Calculated properties

DFT-PBEsol predicts that a (10-10)-oriented Pt1 Sn3 Te8 surface (P-3m1, trigonal) (slab thickness = 3.7 Å) has a work function φ of 4.7 eV.
HSE06@PBE predicts that a (100)-oriented Al5 As2 P3 surface (Imm2, orthorhombic) (slab thickness = 4.0 Å) has a conduction band minimum below the vacuum level of 3.4 eV.
r2SCAN+D3(BJ) predicts that a (010)-oriented In2 Mg1 surface (C2/m, monoclinic) (slab thickness = 10.8 Å) has a work function φ of 4.1 eV.
r2SCAN+rVV10 gives a Bi-for-Mo substitution (next to 6 Se) in Mo2 Se7 Te1 W2 (P3m1, trigonal) (1 out of 6) a theoretical gap between the highest occupied and lowest unoccupied levels of 0.000 eV.
DFT (LDA) predicts that neutral In on the Zn site in rhombohedral ZIS (relative to the pure elements, supercell of 28 atoms) (remark: doubtful: it includes the strain energy of another functional's geometry) has a formation energy of -0.1 eV.
DFT-PBEsol predicts that Hf1 Mo1 N2 (P-6m2, hexagonal) has an elastic-constant Debye temperature TD of 504.1 K.
DFT-HSE06 gives Al2 As3 Ga4 P3 (P3m1, trigonal) a theoretical largest Eg near the Fermi energy of 1.678 eV and a theoretical gap between the highest occupied and lowest unoccupied levels of 1.678 eV.
DFT-PBEsol predicts that cubic silver orthophosphate has an atomic volume of 13 Å^3/atom. Measurements on Ag3PO4 (P-43n) find a volume of 13.68 Å³/atom (diffraction).
DFT-PBEsol predicts that a (11-20)-oriented surface of magnesium silicon nitride (MgSiN₂) (R3m, rhombohedral) (slab thickness = 7.7 Å) has a surface energy of 1.1 J/m^2.
DFT-PBEsol predicts that Cd1 Hf4 Pd1 (C2/m, monoclinic) has a mean density of states in a window of roughly ±0.2 eV centred on EF of 0.519 states/eV per atom.
DFT-r2SCAN gives Mg1 O2 Zn1 (R3m, rhombohedral) a theoretical largest Eg near the Fermi energy of 2.116 eV and a theoretical gap between the highest occupied and lowest unoccupied levels of 2.116 eV. Measurements on Mg1 O2 Zn1 (alloy, P63mc) find a band gap of 4.5 eV (film).
DFT-PBE gives a (010)-oriented Cu1 Li1 Nb1 Zr1 surface (Pmm2, orthorhombic) (slab thickness = 15.2 Å) a work function φ of 3.9 eV.
PBE+D3(BJ) predicts that Nb1 S2 Se2 Te4 W3 (Pm, monoclinic) has an atomic volume of 22 Å^3/atom.
DFT-r2SCAN gives a (110)-oriented surface of gadolinium monosulfide (GdS) (Fm-3m, cubic) (slab thickness = 9.8 Å) (remark: not the ground state; doubtful) a mean density of states in a window of roughly ±0.2 eV centred on EF of 0.520 states/eV per atom and a spin polarization near the Fermi level of 16.87 %.
WC predicts that a (100)-oriented Ba1 Cs1 I3 surface (Pnma, orthorhombic) (slab thickness = 9.1 Å) has a conduction band minimum below the vacuum level of 1.7 eV.
DFT-PBEsol predicts that neutral Au on the In site (site 3 of 5) in Au4 In7 Sb1 (Amm2, orthorhombic) (simulation box of 24 atoms) has a mean density of states in a window of roughly ±0.4 eV centred on EF of 0.348 states/eV per atom.
PBE+D3(BJ) gives neutral Bi on the Sb site (site 1 of 2) in Bi2 Sb2 Se3 Te3 (Cm, monoclinic) (relative to the pure elements, supercell of 30 atoms) a formation energy of -0.3 eV.
PBE+D3(BJ) predicts that a (11-20) slab of Al1 B1 N2 (ca. 7 Å thick, outermost nitrogen exchanged for phosphorus) has an ionization potential of 5.3 eV.
WC predicts that the (001) surface of B20 MnSi (P213) (8.9 Å film) has a total magnetic moment per atom of 0.8 μ_B/atom.
DFT-PBE predicts that Cd1 Mg1 O6 Sn2 (R3, rhombohedral) has a unit cell dimension a of 5.456 Å, a lattice parameter c of 14.64 Å, a mass density of 6.205 g cm⁻³, an average nearest-neighbour interatomic distance of 2.094 Å and a mean separation ⟨d⟩ between magnesium and its 3 closest neighbors of 2.105 Å.
TPSS predicts that Cd1 O8 Ti3 Zn1 (R3m, rhombohedral) has a theoretical band gap of 2.2 eV.
BLYP gives the (11-20) surface of RhF3 (R-3c) (7.3 Å film) a conduction band minimum below the vacuum level of 6.6 eV.
DFT-r2SCAN predicts that a (110)-oriented chalcopyrite magnesium silicon arsenide surface (I-42d, tetragonal) (slab thickness = 6.3 Å) has a theoretical smallest direct gap of 0.606 eV. In the lab, bulk MgSiAs2 (I-42d) shows a band gap of 1.83 eV.
DFT-PBE predicts that a (11-20)-oriented Cs2 F1 I1 surface (R-3m, rhombohedral) (slab thickness = 9.6 Å) has a theoretical band gap of 3.4 eV.
HSEsol gives a Sb-for-Nb substitution (site 3 of 3) in N4 Nb3 Ta1 (Pmm2, orthorhombic) (16.7% Sb-doped) a theoretical largest Eg near the Fermi energy of 0.388 eV and a theoretical gap between the highest occupied and lowest unoccupied levels of 0.388 eV.
r2SCAN+D4 predicts that a (10-10)-oriented hexagonal cadmium telluride surface (slab thickness = 7.9 Å) (remark: doubtful: it includes the strain energy of another functional's geometry) has a surface energy of 0.3 J/m^2.
DFT-PBEsol predicts that a (100)-oriented Ba2 O3 Pd1 surface (Immm, orthorhombic) (slab thickness = 5.8 Å) has a work function φ of 1.8 eV.
revPBE gives Ni1 Pd1 Pt6 Si8 (Cm, monoclinic) a theoretical band gap of 0.0 eV.
DFT (LDA) gives an As-for-S substitution in 1T-lithium titanium disulfide (25% As-doped) a mean density of states in a window of roughly ±0.4 eV centred on EF of 0.449 states/eV per atom.
rev-vdW-DF2 gives a neutral N vacancy (next to 4 Hf and 2 Zr) in HfZrN2 (P-1) (32-atom cell) a mean density of states in a window of roughly ±0.4 eV centred on EF of 0.323 states/eV per atom.
PBE+D3(BJ) gives a 2D slab of Ga2 Se1 Te1 (R3m, rhombohedral) (N = 4 layers) (remark: doubtful) a conduction band minimum below the vacuum level of 5.1 eV.
WC predicts that the (010) surface of HfZr2CN2 (Immm) (9.2 Å film) has a theoretical band gap of 0.0 eV.